compound; space group; system; theory; remark; result; measured
ScY3O6; Cmc21; neutral scandium-on-yttrium antisite (6-fold site), 40-atom cell; DD-RSH-CAM; -; "computed largest E_g near the Fermi energy 6.927 eV; computed electronic gap between occupied and empty levels 6.927 eV"; -
Zn3Mg5O8; R-3m; cadmium substitutional on zinc (site 1 of 2), 16.7% Cd; Hartree-Fock; -; "computed largest E_g near the Fermi energy 12.04 eV; computed electronic gap between occupied and empty levels 12.04 eV"; -
manganese(II) antimonate; P-31m; bismuth substitutional on antimony, 16.7% Bi; r2SCANh; -; "computed largest E_g near the Fermi energy 1.452 eV; computed electronic gap between occupied and empty levels 1.452 eV; net spin magnetisation per cell 15 μ_B; largest on-site spin moment 4.503 μ_B"; MnSb2O6 (P321): band gap 1.78 eV (nanostructure, photoacoustic spectroscopy)
AgKCsSb; P21/m; neutral silver-on-potassium antisite, 32-atom cell; hybrid DFT (HSE06); -; "computed largest E_g near the Fermi energy 1.401 eV; computed electronic gap between occupied and empty levels 1.401 eV"; -
TiNa2GeO5; P4/nmm; -; hybrid DFT (HSE06); -; "computed largest E_g near the Fermi energy 5.371 eV; computed electronic gap between occupied and empty levels 5.371 eV"; -
zinc metasilicate; Pnma; neutral oxygen-site vacancy (4-fold site), 40-atom cell; revM11; -; "computed largest E_g near the Fermi energy 8.834 eV; computed electronic gap between occupied and empty levels 8.834 eV"; -
Sn3TiS8; P-3m1; -; r2SCAN+D3(BJ); -; "computed largest E_g near the Fermi energy 0.776 eV; computed electronic gap between occupied and empty levels 0.776 eV"; -
chalcopyrite zinc germanium diarsenide; I-42d; rhenium substitutional on zinc, 1 in 8; hybrid DFT (HSE06); -; "computed largest E_g near the Fermi energy 0.682 eV; computed electronic gap between occupied and empty levels 0.000 eV"; undoped ZnGeAs2 (chalcopyrite, I-42d): band gap 1.15 eV (300 K)
Ga3Al3P4Sb2; Cm; neutral Sb-on-P antisite (site 3 of 4), 36-atom cell; DD-RSH-CAM; -; "computed largest E_g near the Fermi energy 1.447 eV; computed electronic gap between occupied and empty levels 1.447 eV"; -
LuNa3Cl6; R-3; -; hybrid DFT (HSE06); -; "computed largest E_g near the Fermi energy 6.889 eV; computed electronic gap between occupied and empty levels 6.889 eV"; -
Tl2AgNaF6; R3; bromine substitutional on fluorine (2-fold site), 1 in 18; DFT-PBEsol; -; "computed largest E_g near the Fermi energy 1.369 eV; computed electronic gap between occupied and empty levels 1.369 eV"; -
SnRhZrLi; F-43m; neutral lithium-on-zirconium antisite, 32-atom cell; hybrid DFT (HSE06); -; "computed largest E_g near the Fermi energy 1.431 eV; computed electronic gap between occupied and empty levels 0.000 eV"; -
AuAsTe; Pca21; -; HSE06+D3(BJ); -; "computed largest E_g near the Fermi energy 0.590 eV; computed electronic gap between occupied and empty levels 0.590 eV"; -
wolframite-type gallium orthotantalate; -; -; DD-r2SCANH+SOC; -; "computed largest E_g near the Fermi energy 6.022 eV; computed electronic gap between occupied and empty levels 6.022 eV"; band gap 4.61 eV (powder, diffuse reflectance)
Ba4NaB3N6; Im-3m; oxygen substitutional on nitrogen, 1 in 12; hybrid DFT (HSE06); -; "computed largest E_g near the Fermi energy 2.760 eV; computed electronic gap between occupied and empty levels 0.000 eV"; -
K2CaSnO4; P2/m; -; DFT (LDA); -; "computed largest E_g near the Fermi energy 1.957 eV; computed electronic gap between occupied and empty levels 1.957 eV"; -
Ga4SrBaO8; Imm2; neutral copper interstitial, 28-atom cell; DFT-PBEsol; -; "computed largest E_g near the Fermi energy 2.286 eV; computed electronic gap between occupied and empty levels 0.000 eV"; -
FrRb2Ag3Sb2; R-3m; -; rVV10; -; "computed largest E_g near the Fermi energy 1.097 eV; computed electronic gap between occupied and empty levels 1.097 eV"; -
delafossite YCuO2; R-3m; P substituting for O, 1 in 26; DD-RSH-CAM; doubtful: the cells may be in different spin or electronic states, so their differences needn't come from the stated change; computed largest E_g near the Fermi energy 2.027 eV; undoped YCuO2 (phase not stated): optical gap 3.5 eV
Ga2In6Se7S; P3m1; -; PBEsol+D3; -; "computed largest E_g near the Fermi energy 0.345 eV; computed electronic gap between occupied and empty levels 0.345 eV"; -
Rb6Ag6SbSe17; C2; -; HSE12; -; "computed largest E_g near the Fermi energy 1.387 eV; computed electronic gap between occupied and empty levels 1.387 eV; largest on-site spin moment 0.480 μ_B"; -
Cd4Hg2Se5Te; Cm; neutral Cd vacancy (site 2 of 4), 36-atom cell; hybrid DFT (HSE06); doubtful: the run may have ended in a false, metastable or unconverged electronic or spin state; "computed largest E_g near the Fermi energy 0.887 eV; computed electronic gap between occupied and empty levels 0.000 eV"; -
SnCdK2S4; C2; neutral sulfur-site vacancy (site 1 of 2), 32-atom cell; hybrid DFT (HSE06); -; "computed largest E_g near the Fermi energy 2.646 eV; computed electronic gap between occupied and empty levels 2.646 eV"; undoped SnCdK2S4 (monoclinic): band gap 2.2 eV
zinc monoxide; P3m1; silver substitutional on zinc (site 6 of 6), 16.7% Ag; hybrid DFT (HSE06); -; "computed largest E_g near the Fermi energy 0.543 eV; computed electronic gap between occupied and empty levels 0.000 eV; net spin magnetisation per cell 1 μ_B; largest on-site spin moment 0.583 μ_B"; undoped ZnO (hexagonal): band gap 3.3 eV (4 K, direct)